Simulation summary

W4SSe7 [P3m1], neutral Se vacancy (site 6 of 7), 36-atom cell by HSE06@PBE (remark: doubtful) → theoretical widest gap near the Fermi level 0.772 eV
Ga₃As₂Sb [#8], As_Sb (q = 0) defect, simulation box of 30 atoms by PBEsol0 → theoretical widest gap near the Fermi level 1.308 eV, theoretical gap between filled and empty levels 1.308 eV
CaCl₂ [#225], Te_Cl defect, 1 out of 32 by DFT-PBEsol → theoretical widest gap near the Fermi level 3.177 eV, theoretical gap between filled and empty levels 0.000 eV; vs measured: undoped CaCl2 (Pnnm): band gap 10.5 eV (single crystal, XPS and quantum yield)
Mg3ZnO4 [Pm-3m], neutral Mg vacancy, 32-atom cell by DFT-HSE06 (remark: doubtful: the moment doesn't fit the electron count, so bands are partly filled on this k-mesh) → theoretical widest gap near the Fermi level 3.783 eV, theoretical gap between filled and empty levels 0.000 eV, net spin moment of the cell 0.750 μB, largest spin moment on one atom 0.105 μB
InAlPSb [#160], Si_P defect, 1 out of 7 by WC → theoretical widest gap near the Fermi level 0.212 eV, theoretical gap between filled and empty levels 0.000 eV
KMgP [P4/nmm], neutral Mg vacancy, 24-atom cell by DFT-HSE06 (remark: doubtful: the moment doesn't fit the electron count, so bands are partly filled on this k-mesh) → theoretical widest gap near the Fermi level 1.557 eV, theoretical gap between filled and empty levels 0.000 eV, net spin moment of the cell 1.751 μB, largest spin moment on one atom 0.259 μB
AuAlAsBr [#9] by HSE03 → theoretical widest gap near the Fermi level 1.942 eV, theoretical gap between filled and empty levels 1.942 eV
GeS [R3m], neutral S vacancy, 32-atom cell by HSE06@PBE → theoretical widest gap near the Fermi level 0.555 eV, theoretical gap between filled and empty levels 0.555 eV; vs measured: undoped GeS (orthorhombic, Pnma): band gap 1.65 eV (direct)
TiO₂ [#74], N_O defect (site 1 of 2), +3% equibiaxial strain parallel to (100), N doping level 2.78% by DFT-PBEsol → theoretical widest gap near the Fermi level 1.157 eV, theoretical gap between filled and empty levels 0.538 eV; vs measured: undoped TiO2 (phase not stated): band gap 3.0 eV (bulk)
GaTe, Br substituting for Te in a sheet, 1 in 18 by DFT-PBE → theoretical widest gap near the Fermi level 1.266 eV, theoretical gap between filled and empty levels 0.000 eV
WMoTe₄ [#187] by rev-vdW-DF2 → theoretical widest gap near the Fermi level 0.764 eV, theoretical gap between filled and empty levels 0.764 eV
Sn2GeSiO8 [Pm], Al substituting for Sn (site 2 of 2), 25% Al by vdW-DF-cx → theoretical widest gap near the Fermi level 1.551 eV, theoretical gap between filled and empty levels 0.000 eV
Sc₂InN₃ [#71], +2.4% in-plane biaxial strain, (001)-oriented (pseudocubic {110}) by DFT-PBEsol → theoretical widest gap near the Fermi level 1.084 eV, theoretical gap between filled and empty levels 1.084 eV
InGaP2 [Cm], As substituting for P (site 2 of 6), 1 in 18 by DFT-PBEsol → theoretical widest gap near the Fermi level 0.465 eV, theoretical gap between filled and empty levels 0.465 eV; vs measured: undoped In0.5Ga0.5P (alloy): band gap 1.99 eV (13 K, direct)
InS, two-dimensional structure by DFT-HSE06 → theoretical widest gap near the Fermi level 2.869 eV, theoretical gap between filled and empty levels 2.869 eV
zinc-blende GaP [F-43m] by PBE+D3 → theoretical widest gap near the Fermi level 1.617 eV, theoretical gap between filled and empty levels 1.617 eV; vs measured: band gap 2.26 eV (300 K)
Li₂HfWO₆ [#146], Na_Li defect (3-fold site), 1 out of 8 by HSE06@PBE → theoretical widest gap near the Fermi level 4.737 eV, theoretical gap between filled and empty levels 4.737 eV
Sb₂Te₃, Te_Sb (q = 0) defect in a sheet, simulation box of 35 atoms by DFT-HSE06 → theoretical widest gap near the Fermi level 0.628 eV, theoretical gap between filled and empty levels 0.000 eV, largest spin moment on one atom 0.111 μB
BiSb₃Te₆ [#1], V_Te (q = 0) defect (site 2 of 6), simulation box of 30 atoms by r2SCAN+D3(BJ) → theoretical widest gap near the Fermi level 0.531 eV, theoretical gap between filled and empty levels 0.531 eV; vs measured: undoped BiSb3Te6 (alloy, R-3m): band gap 0.17 eV (FTIR absorption edge)
Al₂TaNbO₈ [#8], V_O (q = 0) defect (site 8 of 8), simulation box of 36 atoms by DFT-PBE → theoretical widest gap near the Fermi level 2.651 eV, theoretical gap between filled and empty levels 0.935 eV
matlockite-type SrFCl by HSE06@PBE → theoretical widest gap near the Fermi level 7.372 eV, theoretical gap between filled and empty levels 7.372 eV
H₄CdZnO₄ [#10], V_O (q = 0) defect (1-fold site), simulation box of 30 atoms by r2SCAN+D3(BJ) → theoretical widest gap near the Fermi level 3.179 eV, theoretical gap between filled and empty levels 3.179 eV
chalcopyrite ZnSiP₂ [#122], Si_Zn (q = 0) defect, simulation box of 32 atoms by r2SCAN+D3(BJ) → theoretical widest gap near the Fermi level 1.076 eV, theoretical gap between filled and empty levels 0.000 eV; vs measured: undoped ZnSiP2 (chalcopyrite, I-42d): band gap 2.1 eV
WSeTe [#186] by DFT-r2SCAN → theoretical widest gap near the Fermi level 0.925 eV, theoretical gap between filled and empty levels 0.925 eV
MgHgF₄ [#65], Liᵢ (q = 0) defect, biaxially strained by -0.8% in the (100) plane (tetragonal {110}), cell of 24 atoms by AM05 (remark: doubtful) → theoretical widest gap near the Fermi level 2.104 eV
InGaSe₂ [#186], Ga_In (q = 0) defect, simulation box of 32 atoms by HSE06@PBE → theoretical widest gap near the Fermi level 1.083 eV, theoretical gap between filled and empty levels 1.083 eV
LaYTa2O8 [C2], neutral O vacancy (site 4 of 4), 24-atom cell by HSE06@PBE → theoretical widest gap near the Fermi level 3.611 eV, theoretical gap between filled and empty levels 2.158 eV
LiO [#189], V_Li (q = 0) defect (site 2 of 2), simulation box of 36 atoms by DFT-PBE → theoretical widest gap near the Fermi level 2.264 eV, theoretical gap between filled and empty levels 0.000 eV; vs measured: undoped LiO (P63/mmc): optical gap 3.0 eV (powder, 295 K, UV/Vis diffuse reflectance)
Ge₇SeTe₆ [#146] by r2SCAN+rVV10 → theoretical widest gap near the Fermi level 0.595 eV, theoretical gap between filled and empty levels 0.595 eV
Mg₅ZnSe₆ [#123] by DFT-PBEsol → theoretical widest gap near the Fermi level 0.544 eV, theoretical gap between filled and empty levels 0.544 eV
chalcopyrite CdGeP2 [I-42d] by rev-vdW-DF2 → theoretical widest gap near the Fermi level 0.762 eV, theoretical gap between filled and empty levels 0.762 eV; vs measured: band gap 1.8 eV
K₂GeAs₂ [#72], V_As (q = 0) defect, simulation box of 30 atoms by r2SCANh (remark: doubtful) → theoretical widest gap near the Fermi level 0.818 eV